Calculated properties

[DFT-HSE06] tetragonal YNbO4 (yttrium niobium oxide) [I41/amd]: calculated bandgap energy = 5.7 eV [measured: YNbO4 (monoclinic fergusonite, C2/c): band gap = 4.56 eV (powder, 300 K, diffuse reflectance)]